First-principles data

MoSrPO2 [P4/mmm], under 8 GPa pressure; PBEsol+DMFT; largest lasting moment of a d shell in the paramagnet 0.166 μB; largest instantaneous moment of a d shell 1.708 μB; mass enhancement of the quasiparticles 1.134
GdI3, sheet; HISS; electron affinity 3.7 eV
MoFeIrSi [R3m]; PET-OMat-S (machine-learned potential); volume 13 Å³/atom
PtSnVS6 [Cm]; rev-vdW-DF2; density of states within about 0.2 eV of the Fermi level 0.435 states/eV per atom; spin polarisation near the Fermi level 85.63 %; largest spin moment on one atom 1.089 μB
Mn2AlGaN [P4/mmm]; r²SCAN-L; density of states within about 0.2 eV of the Fermi level 0.536 states/eV per atom; spin polarisation near the Fermi level -22.17 %; largest spin moment on one atom 2.626 μB
SrMgNiPdSi2 [P21/m]; PET-OMat-S (machine-learned potential); shear modulus (Hill average) 40.78 GPa; Young's modulus (Hill average) 103.8 GPa; highest zone-centre vibration of the computed cell 339.3 cm⁻¹; energy relative to the P2/m order -0.376 meV/atom; Poisson's ratio (Hill average) 0.272; longitudinal speed of sound in a polycrystal 5.140 km/s
KAsHf2O6 [Amm2], under 6 GPa pressure; HSE06@PBE; computed band gap 5.1 eV
Cu4Ti2HfSi4 [Imm2], +1% isotropic strain within the (010) plane; r²SCAN; lattice constant a 3.870 Å; lattice constant b 6.227 Å; lattice constant c 12.82 Å; density 6.884 g/cm³; mean distance to the nearest neighbour 2.430 Å; shortest distance from Cu to its first shell of neighbours 2.280 Å
Bi2SrS4 [R3m], R3m ordering, 10% unlike pairs; r²SCAN+D3(BJ); density 5.809 g/cm³; mean distance to the nearest neighbour 2.819 Å; lattice constant a 4.106 Å; lattice constant c 74.46 Å
VNbN [P4/nmm]; MACE-MPA-0 (machine-learned potential) (remark: without LO-TO splitting); top optical phonon 508 cm-1
InAu3Mg4 [P4/mmm]; PET-OMat-S (machine-learned potential) (remark: without LO-TO splitting); top optical phonon 249 cm-1
Mg3SSe2 [Immm]; r²SCAN (remark: doubtful); hole mass (harmonic mean over directions) 0.653 m_e
Ni6CoMn [Pmm2], -0.75% strain applied along the [001] axis; SevenNet-l3i5 (machine-learned potential); energy relative to the unstrained cell 0.449 meV/atom; uniaxial stress, positive in tension -1.763 GPa
H2V2O5 [C2/m], +1.2% isotropic strain within the (001) plane; r²SCAN; density of states within about 0.2 eV of the Fermi level 0.228 states/eV per atom; spin polarisation near the Fermi level 100 %; largest spin moment on one atom 1.078 μB; energy relative to the unstrained cell 1.769 meV/atom; mean in-plane stress, positive in tension 2.831 GPa
Pt7Au2 [P-31m]; AM05; density of states within about 0.2 eV of the Fermi level 1.317 states/eV per atom
SnGe [Amm2], -0.5% strain applied along the [100] axis; PBEsol; density of states within about 0.2 eV of the Fermi level 0.382 states/eV per atom; uniaxial stress, positive in tension -0.605 GPa
Fe2Se3 [R-3], lattice parameters set to Fe2S3 values; LDA; density of states within about 0.2 eV of the Fermi level 0.842 states/eV per atom
BaCaMn4P4 [Pm]; PET-OMat-S (machine-learned potential); energy of formation -0.6 eV/atom
Ti2YBaO6 [P4/mmm]; MACE-MPA-0 (machine-learned potential); shear modulus (Hill average) 87.62 GPa; Young's modulus (Hill average) 225.6 GPa; elastic constant C11 295.7 GPa; elastic constant C12 126.8 GPa; elastic constant C13 105.5 GPa; elastic constant C33 323.8 GPa
Zr2Al4C5 [R-3m], -0.75% isotropic strain within the (10-10) plane; r²SCAN; lattice constant a 3.345 Å; lattice constant c 40.69 Å; density 4.454 g/cm³; mean distance to the nearest neighbour 2.079 Å; shortest distance from Zr to its first shell of neighbours 2.348 Å; longest distance from Zr to its first shell of neighbours 2.386 Å
YTe [P-6m2]; PBEsol; energy of formation -1.4 eV/atom
Cu2Co [P-3m1], -3% isotropic strain within the (0001) plane; PBEsol+DMFT; largest lasting moment of a d shell in the paramagnet 0.807 μB; largest instantaneous moment of a d shell 1.579 μB; mass enhancement of the quasiparticles 2.374
CoScBC [Pmc21]; PBEsol+DMFT; largest lasting moment of a d shell in the paramagnet 0.242 μB; largest instantaneous moment of a d shell 1.452 μB; mass enhancement of the quasiparticles 1.277
RhRuP [F-43m]; MS1; volume 14 Å³/atom
BeSiP2 [Amm2]; r²SCAN; density 2.462 g/cm³; mean distance to the nearest neighbour 2.181 Å; lattice constant a 7.239 Å; lattice constant b 7.234 Å; lattice constant c 10.20 Å; mean distance from the P site to its 4 nearest neighbours 2.219 Å
W2Si3C5 [Imm2]; TPSS; density of states within about 0.2 eV of the Fermi level 0.409 states/eV per atom
TiZnCu2S2Se2 [P1]; PBEsol; volume 20 Å³/atom
InPd2Hf [P4/mmm], -0.8% isotropic strain within the (001) plane; PBEsol (remark: without LO-TO splitting); top optical phonon 163 cm-1
C4H6N6O3 [C2/c]; HSE06+D3; volume 10 Å³/atom; vs experiment: volume = 9.76 Å³/atom (100 K, diffraction)
Re2Ta2S7Te [P3m1]; rev-vdW-DF2; energy of formation -0.7 eV/atom
Al3Ru [P63/mmc]; r²SCAN; volume 15 Å³/atom
WV3Si2C6 [P3m1]; r²SCAN+rVV10; density of states within about 0.4 eV of the Fermi level 0.471 states/eV per atom